beta-ZrSi [Cmcm, No. 63], -1% [001] uniaxial strain by PET-OMat-S (machine-learned potential) → volume 17.6 Å³ per atom [measured: unstrained ZrSi (Cmcm): volume = 17.49 Å³/atom (diffraction)]
MgZr₃N [Pm3̄m, No. 221] by DFT-r2SCAN → volume 18.5 Å³ per atom